Computed values

spinel ZnIn2O4 (Fd-3m), +1% uniaxial strain along [110]
functional: PET-OMAD-S (machine-learned potential)
E_strained − E_unstrained: 0.572 meV/atom
uniaxial tensile stress (negative in compression): 1.471 GPa

Ba3Nb2O9Pb (P63/mmc), (0001) biaxial strain, ε = -1%
functional: PBEsol
lattice parameter a: 5.906 Å
cell parameter along the c axis: 16.24 Å
density: 6.425 g/cm3
mean nearest-neighbour distance: 2.149 Å
shortest O–neighbor distance in the first coordination shell: 1.875 Å
maximum first-shell O–neighbour separation r_max: 2.145 Å

BaCrSb2 (I4/mmm)
functional: MACE-MPA-0 (machine-learned potential)
V/N: 31.1 Å^3/atom

ordered Cd0.75Hg0.25Te (P3m1)
functional: PBEsol
lattice parameter a: 4.591 Å
cell parameter along the c axis: 30.10 Å
density: 6.336 g/cm3
mean nearest-neighbour distance: 2.814 Å

SrZn2Sb2 (P-3m1)
functional: SevenNet-l3i5 (machine-learned potential)
V/N: 28.0 Å^3/atom
measured: volume = 27.06 Å³/atom (diffraction)

F7K2NiV (Imma)
functional: r2SCAN
net spin moment: 0.36 μ_B/atom

Cl3Cs2I3Pt (R3m)
functional: GW (G0W0@PBE)
calculated minimum direct band gap: 3.201 eV

Fe2Ni2Pd3Pt (Amm2)
functional: EAM (force field)
V/N: 13.1 Å^3/atom